Computed values

Crystal & Symmetry & Case & Functional & Remark & Result & measured \\
\hline
WS2 & P63/mmc, No. 194 & two-dimensional crystal, 1 layer & HSE & - & theoretical smallest direct gap 2.448 eV & bulk WS2 (P63/mmc): smallest direct gap 2.0 eV (300 K, A exciton transition energy, exciton binding not added) \\
LiAgF2 & R-3m & - & revPBE+D3(BJ) & doubtful: it includes the strain energy of another functional's geometry & formation energy -1.94 eV per atom & - \\
ordered Mg0.2Zn0.8O & C2/m, No. 12 & (100) surface plane, 8.7 Å film & HSEsol & - & theoretical smallest direct gap 0.842 eV & Mg0.2Zn0.8O (alloy, Fm-3m): smallest direct gap 4.73 eV (film, abstract says band gap) \\
NiAs-type CrTe & P63/mmc, No. 194 & (10-10) surface plane, 3.5 Å film & LDA & - & density of states within about 0.2 eV of the Fermi level 0.355 states/eV per atom; spin polarisation near the Fermi level 62.40 %; largest spin moment on one atom 4.073 μB & - \\